Simulation summary

GW (G0W0 from r2SCAN) gives sillenite Bi12GeO20 a calculated band gap of 3.8 eV. Experimentally, it has a band gap of 3.25 eV (optical).
r²SCAN predicts that the Nb-Fe compound NbFe (No. 166) has a highest magnetic moment on any atom of 2.73 μB, a net magnetization of 0.00 T, an absolute spin polarisation at the Fermi level of 0.00 % and an energy advantage of parallel spin alignment over the best alternative arrangement of -39 meV per magnetic atom.
the RPA on formation and cohesion (on r2SCAN's orbitals) predicts that SrCa2C3O9 (No. 159) has a RPA cohesive energy of 5.62 eV atom⁻¹ and a RPA energy of formation ΔE_f of -2.42 eV atom⁻¹.
r²SCAN gives the (211) facet of lithium silver fluoride (Li2AgF6) (No. 136) a surface energy per unit area of 0.4 J/m².
r²SCAN gives calcium lanthanum hydride (Ca3LaH8) (No. 221) (wavelength: 633, thickness: 10) a polarization contrast in reflectance at 633 nm of 0 points.
isotropic Eliashberg theory in r2SCAN predicts that the Ti-Ta-Sn compound Ti2TaSn (No. 63) has an isotropic Eliashberg T_c (r2SCAN) of 1.2 K.
r²SCAN predicts that titanium tantalum carbide (TiTa2C2) (No. 15) has a net magnetization of 0.0 μB/atom.
r2SCAN+rVV10 predicts that magnesium beryllium telluride (MgBeTe2) (No. 122) has a net magnetization of 0.0 μB/atom.
r²SCAN predicts that LuGaB2O6 (No. 148) has a formation energy from the elements of -2.8 eV atom⁻¹.
r2SCAN+rVV10 gives Bi3Sb2Te2 (C2/m) a net magnetization of 0.0 μB/atom.
r²SCAN predicts that the La-Co compound La2Co3 (No. 64) has a bulk modulus of 64 GPa.
r²SCAN gives magnesium silver antimonide (MgAgSb) (No. 216) a mean atomic volume of 25 Å^3/atom. As measured, MgAgSb (I-4c2) has a volume of 22.27 Å³/atom (diffraction).
r2SCAN+rVV10 gives the (010) facet of SnZnAsP (No. 9) a surface energy per unit area of 0.9 J/m².
r²SCAN gives the (101) facet of lithium mercury tin telluride (Li2HgSnTe4) (No. 121) an ionisation energy of 5.4 eV.
r2SCAN+rVV10 predicts that CaSeO4 (I41/a) has a formation energy from the elements of -1.9 eV atom⁻¹. Measurements on CaSeO4 (phase not stated) find a formation enthalpy of -1120 kJ/mol.
r²SCAN gives titanium vanadium gallium nitride (TiVGaN) (No. 186) a calculated band gap of 0.0 eV.